Task: estimate the DFT (r2SCAN) result for NiRhZn2 (space group Fm-3m).
Answer: formation energy -0.37 eV/atom

Q: What does DFT (PBEsol) give for ZrNbGa (space group I4/mmm)?
A: The formation energy is -0.48 eV/atom.

Task: estimate the vdW-DF-cx result for trigonal BiMoO₇I (space group P3, no. 143).
Answer: formation energy -1.23 eV/atom

Q: What does DFT (r2SCAN) give for orthorhombic Li₄GeSi (space group Amm2, no. 38)?
A: The formation energy is -0.26 eV/atom.

Task: estimate the r2SCAN+rVV10 result for orthorhombic PbIBr (space group Pnma, no. 62).
Answer: formation energy -0.90 eV/atom

Task: estimate the r2SCAN+rVV10 result for Hg2Br (space group C2/m).
Answer: formation energy -0.27 eV/atom

Task: estimate the DFT (r2SCAN) result for trigonal Ce₂SrN₃ (space group P3̄m1, no. 164).
Answer: formation energy -1.50 eV/atom

Q: What does r2SCAN+rVV10 give for rhombohedral TlLuS₂O₈ (space group R3̄, no. 148)?
A: The formation energy is -2.08 eV/atom.

Q: What does r2SCAN+rVV10 give for rhombohedral Tl₂ICl (space group R3̄m, no. 166)?
A: The formation energy is -0.94 eV/atom.

Task: estimate the r2SCAN+rVV10 result for orthorhombic BaOHF (space group Imm2, no. 44).
Answer: formation energy -2.77 eV/atom

Experiment gives TaNaO3 (orthorhombic perovskite, Pnma) a formation enthalpy of -1378 kJ/mol (powder, 298 K, oxide melt solution calorimetry with thermochemical cycle).
Task: estimate the r2SCAN+rVV10 result for rhombohedral TaNaO₃ (space group R3c, no. 161).
Answer: formation energy -2.93 eV/atom

Q: What does r2SCAN+rVV10 give for SrCa2Cl6 (space group P-31m)?
A: The formation energy is -2.82 eV/atom.

Q: What does HSE06+D3 give for trigonal GaSeCl (space group P3m1, no. 156)?
A: The formation energy is -0.99 eV/atom.

Task: estimate the DFT (r2SCAN) result for tetragonal NiNaAs (space group P4/nmm, no. 129).
Answer: formation energy -0.43 eV/atom

Q: What does r2SCAN+rVV10 give for TlSe-type GaInSe₂ (space group I4/mcm, no. 140)?
A: The formation energy is -0.58 eV/atom.

Task: estimate the DFT (r2SCAN) result for Ca2YH2F5 (space group Imm2).
Answer: formation energy -3.20 eV/atom

Task: estimate the r2SCAN+rVV10 result for hexagonal CuLi₂As (space group P6₃/mmc, no. 194).
Answer: formation energy -0.57 eV/atom

Q: What does DFT (r2SCAN) give for monoclinic Tl₃BS₃ (space group P2₁/m, no. 11)?
A: The formation energy is -0.52 eV/atom.

Q: What does DFT (PBE) give for rhombohedral Al₃Pt₃RhGe (space group R3, no. 146)?
A: The formation energy is -0.84 eV/atom.

Task: estimate the r2SCAN+rVV10 result for rhombohedral Li₃PCl₆ (space group R3, no. 146).
Answer: formation energy -1.52 eV/atom

Q: What does DFT (r2SCAN) give for hexagonal PtBaSb (space group P6̄m2, no. 187)?
A: The formation energy is -1.09 eV/atom.

As measured, WO2Br2 (phase not stated) has a formation enthalpy of -710.4 kJ/mol (single crystal).
Q: What does r2SCAN+D4 give for monoclinic WO₂Br₂ (space group Cc, no. 9)?
A: The formation energy is -1.57 eV/atom.

Task: estimate the DFT (r2SCAN) result for cubic Ni₅Pa (space group F4̄3m, no. 216).
Answer: formation energy -0.34 eV/atom

Q: What does DFT (r2SCAN) give for orthorhombic IrRuCsAs₂ (space group Cccm, no. 66)?
A: The formation energy is -0.58 eV/atom.

Q: What does DFT (r2SCAN) give for Na4Al3Si3O12I (space group P-43n)?
A: The formation energy is -2.87 eV/atom.

Q: What does DFT (r2SCAN) give for orthorhombic CdHgNa₇ (space group F222, no. 22)?
A: The formation energy is -0.08 eV/atom.

Q: What does DFT (PBEsol) give for ZrSiAs (space group P4/nmm)?
A: The formation energy is -0.85 eV/atom.

Task: estimate the r2SCAN+rVV10 result for orthorhombic CrHgF₈ (space group Cmmm, no. 65).
Answer: formation energy -1.94 eV/atom

As measured, Ti2Ca3O7 (Cmc21) has a formation enthalpy of -3950.5 kJ/mol (298 K).
Q: What does DFT (r2SCAN) give for orthorhombic Ti₂Ca₃O₇ (space group Cmc2₁, no. 36)?
A: The formation energy is -3.40 eV/atom.

Measurements on CoP3 (Im-3) find a formation enthalpy of -204.7 kJ/mol (298 K, relative to white phosphorus).
Q: What does DFT (r2SCAN) give for skutterudite CoP₃?
A: The formation energy is -0.51 eV/atom.

Q: What does r2SCAN+rVV10 give for double perovskite InBiCs₂Br₆?
A: The formation energy is -1.33 eV/atom.

As measured, PbCO3 (orthorhombic, Pnma) has a formation enthalpy of -699.6 kJ/mol, or -1.45 eV/atom (298 K).
Task: estimate the r2SCAN+rVV10 result for rhombohedral PbCO₃ (space group R3m, no. 160).
Answer: formation energy -1.52 eV/atom